Calculated properties

AlAsO4 (P3121) was studied in r²SCAN, where its average volume per atom equals 14 A^3/atom. Experimentally, it has a volume of 13.63 Å³/atom (293 K, diffraction).

A silicon monovacancy in AgAlSiSe4 (I-4, tetragonal) was studied in r²SCAN+rVV10 with HSE06 band edges (remark: further charges may be stable), where its (−/2−) charge transition level above the VBM equals 1.74 eV, its (−/2−) charge transition level below the CBM equals 1.20 eV, its (3−/4−) charge transition level above the VBM equals 2.69 eV and its (3−/4−) charge transition level below the CBM equals 0.25 eV.